Simulation summary

layered hexagonal AlN [P63/mmc, no. 194], (10-10) surface plane, 5.7 Å film | WC | calculated smallest direct gap: 1.808 eV; vs measured: AlN (F-43m): smallest direct gap 5.93 eV (film, spectroscopic ellipsometry)
rutile SnO2, (001) surface plane, 8.0 Å film | HSE06@PBE | ionization energy: 7.9 eV; vs measured: SnO2 (rutile, P42/mnm): ionisation energy 8.5 eV
PtCoO2 [R-3m], neutral Pt-on-Co antisite, 28-atom cell | DFT (PBEsol) (remark: doubtful) | near-Fermi-level density of states (DOS, window half-width ≈ 0.4 eV): 0.317 states/eV per atom
WAs2 [C2/m, no. 12] | DFT (PBE) | near-Fermi-level density of states (DOS, window half-width ≈ 0.4 eV): 0.424 states/eV per atom
Al4BiAs2Sb [R3m, no. 160], (11-20) surface plane, 6.4 Å film | DFT (PBE) | ionization energy: 4.9 eV
YNbO4 [P2/c] | HSE06@PBE | calculated smallest direct gap: 5.770 eV; vs measured: YNbO4 (C2/c): band gap 4.1 eV
MgSnO2 [P21/m, no. 11] | DFT (r2SCAN) (remark: doubtful: it includes the strain energy of another functional's geometry) | formation energy from the elements: -2.0 eV atom⁻¹
CdZnSSe [P3m1, no. 156], (11-20) surface plane, 6.1 Å film | DFT (PBEsol) | E_surf: 0.4 J/m^2
ordered Hf0.5Zr0.5N [P-6m2, no. 187], neutral N vacancy (V(N)), 36-atom cell, from the pure elements | DFT (PBE) | formation enthalpy: 3.3 eV
FeCoPtNi [Pmmm, no. 47] | DFT (PBEsol) | lattice parameter a: 3.583 angstrom | b-axis length: 3.608 angstrom | c lattice constant: 3.685 angstrom
Mg2CdHgTe4 [Cm, no. 8] | DFT (PBE) | harmonic average of the effective mass of holes over crystal directions: 0.233 m₀ | Voigt–Reuss–Hill shear modulus: 12.76 GPa | VRH-averaged elastic modulus E: 34.07 GPa
ZrMoS4 [Pmmn, no. 59] | DFT (PBE) (remark: doubtful: it includes the strain energy of another functional's geometry) | formation energy from the elements: -1.0 eV atom⁻¹